Calculated properties

Formula; Symmetry; Theory; Remark; Result; expt.
Ni4Al; I4/m; r²SCAN; -; "largest atomic moment 0.43 μB; magnetisation 0.33 T; size of the spin polarisation at Fermi level 53 %; lead of parallel spins over the best other order 11 meV per magnetic atom"; -
Gd3TcO7; Cmcm; r²SCAN; the magnetic order is undecided; "largest atomic moment 6.87 μB; magnetisation 0.00 T; lead of parallel spins over the best other order -9 meV per magnetic atom"; -
Ba4Mo3O10; I4/mmm; r²SCAN; -; "largest atomic moment 0.90 μB; magnetisation 0.00 T; size of the spin polarisation at Fermi level 0.00 %"; -
NaCaFe2Si4O12; P1; r2SCAN+U; -; "largest atomic moment 4.02 μB; magnetisation 0.00 T; lead of parallel spins over the best other order -2 meV per magnetic atom"; -
Pr2CuFeO6; P2_1/c; r2SCAN+U; 4f moments left out; "largest atomic moment 3.77 μB; magnetisation 0.30 T; lead of parallel spins over the best other order -190 meV per magnetic atom"; -
MgCoGe; P4/nmm; r2SCAN+rVV10; the magnetic order is undecided; "largest atomic moment 0.23 μB; magnetisation 0.00 T; size of the spin polarisation at Fermi level 0.00 %; lead of parallel spins over the best other order 0.0 meV per magnetic atom"; -
Co3Ni13; Amm2; r²SCAN; -; "largest atomic moment 2.04 μB; magnetisation 1.04 T; size of the spin polarisation at Fermi level 79 %; lead of parallel spins over the best other order 59 meV per magnetic atom"; -
Mn12Ge5; R32; r²SCAN; the magnetic order is undecided; "largest atomic moment 3.72 μB; magnetisation 0.65 T; size of the spin polarisation at Fermi level 19 %; lead of parallel spins over the best other order -80 meV per magnetic atom"; -
ziesite (Cu2V2O7); -; r²SCAN; -; "largest atomic moment 0.66 μB; magnetisation 0.00 T; lead of parallel spins over the best other order -17 meV per magnetic atom"; Cu2V2O7 (Fdd2): ordered moment 0.93 μB (for Cu, neutron diffraction)
CoNi6Al; P4/mmm; r²SCAN; -; "largest atomic moment 2.10 μB; magnetisation 0.72 T; size of the spin polarisation at Fermi level 63 %; lead of parallel spins over the best other order 17 meV per magnetic atom"; -
CeFe2Al10; Cmcm; r²SCAN; -; "largest atomic moment 1.23 μB; magnetisation 0.00 T; size of the spin polarisation at Fermi level 0.00 %"; -
Ta2Ni3Ga; P6_3/mmc; r²SCAN; -; "largest atomic moment 0.46 μB; magnetisation 0.37 T; size of the spin polarisation at Fermi level 57 %; lead of parallel spins over the best other order 11 meV per magnetic atom"; -
GeV2O6; P4_2/mnm; r2SCAN+U; -; "largest atomic moment 0.81 μB; magnetisation 0.00 T; lead of parallel spins over the best other order -9 meV per magnetic atom"; -
Cr6O11; P-1; r2SCANh; -; "largest atomic moment 2.20 μB; magnetisation 1.01 T"; -
InIrO4; P2/c; r²SCAN; -; "largest atomic moment 0.70 μB; magnetisation 0.00 T; size of the spin polarisation at Fermi level 0.00 %; lead of parallel spins over the best other order -17 meV per magnetic atom"; -
Mn3FeAl4; P4/mmm; r²SCAN; -; "largest atomic moment 3.15 μB; magnetisation 0.06 T; size of the spin polarisation at Fermi level 18 %; lead of parallel spins over the best other order -40 meV per magnetic atom"; -
Sr3Cr2O7; I4/mmm; r2SCAN+U; -; "largest atomic moment 1.64 μB; magnetisation 0.00 T; lead of parallel spins over the best other order -45 meV per magnetic atom"; -
Fe2Co3; I4/mmm; OFR2; -; "largest atomic moment 2.81 μB; magnetisation 2.26 T; size of the spin polarisation at Fermi level 39 %; lead of parallel spins over the best other order 92 meV per magnetic atom"; -
HfMnSi; Pnma; r²SCAN; -; "largest atomic moment 3.05 μB; magnetisation 0.00 T; size of the spin polarisation at Fermi level 0.00 %; lead of parallel spins over the best other order -64 meV per magnetic atom"; -
Co4InGe3; R3; r²SCAN; -; "largest atomic moment 0.90 μB; magnetisation 0.33 T; size of the spin polarisation at Fermi level 100 %; lead of parallel spins over the best other order 17 meV per magnetic atom"; -
V3Co3Ga2; R3m; r²SCAN; -; "largest atomic moment 1.55 μB; magnetisation 0.00 T; size of the spin polarisation at Fermi level 0.00 %; lead of parallel spins over the best other order -15 meV per magnetic atom"; -
Li3Ni5O10; P1; r2SCAN+U; -; "largest atomic moment 1.65 μB; magnetisation 0.00 T; lead of parallel spins over the best other order -2 meV per magnetic atom"; -
GdOCl; P4/nmm; r2SCAN+rVV10; -; "largest atomic moment 6.85 μB; magnetisation 0.00 T; lead of parallel spins over the best other order -4 meV per magnetic atom"; -
Fe2IrGa; F-43m; r²SCAN; -; "largest atomic moment 2.98 μB; magnetisation 1.30 T; size of the spin polarisation at Fermi level 45 %; lead of parallel spins over the best other order 128 meV per magnetic atom"; -
Na2MnO3; C2/m; r²SCAN; -; "largest atomic moment 2.55 μB; magnetisation 0.00 T; lead of parallel spins over the best other order -24 meV per magnetic atom"; -
ReCoBe; Imma; r²SCAN; -; "largest atomic moment 0.96 μB; magnetisation 0.33 T; size of the spin polarisation at Fermi level 54 %; lead of parallel spins over the best other order 5 meV per magnetic atom"; -
Rb2Mn3S4; Ibam; r²SCAN; -; "largest atomic moment 4.10 μB; magnetisation 0.00 T; lead of parallel spins over the best other order -298 meV per magnetic atom"; -
AgVCl5; P-1; r²SCAN; -; "largest atomic moment 0.97 μB; magnetisation 0.07 T; lead of parallel spins over the best other order 2 meV per magnetic atom"; -
Mn2Co3Si; Cmmm; r²SCAN; -; "largest atomic moment 3.30 μB; magnetisation 1.59 T; size of the spin polarisation at Fermi level 71 %; lead of parallel spins over the best other order 41 meV per magnetic atom"; -
Co-åkermanite (Ca2CoSi2O7); -; r2SCAN+U; -; "largest atomic moment 2.50 μB; magnetisation 0.00 T; lead of parallel spins over the best other order -3 meV per magnetic atom"; ordered moment 3.1 μB (for Co, give or take 0.2, at 2 K, by neutron diffraction, on a single crystal)
Ca5V3O12; Pnma; r²SCAN; the magnetic order is undecided; "largest atomic moment 0.35 μB; magnetisation 0.04 T; size of the spin polarisation at Fermi level 100 %; lead of parallel spins over the best other order 0.0 meV per magnetic atom"; -
orthorhombic Fe2Mo3O12; -; r2SCAN+U; -; "largest atomic moment 4.03 μB; magnetisation 0.00 T; lead of parallel spins over the best other order -7 meV per magnetic atom"; Fe2Mo3O12 (monoclinic, P21/c): ordered moment 4.34 μB (for Fe, 2 K, average over the Fe sites, powder neutron diffraction)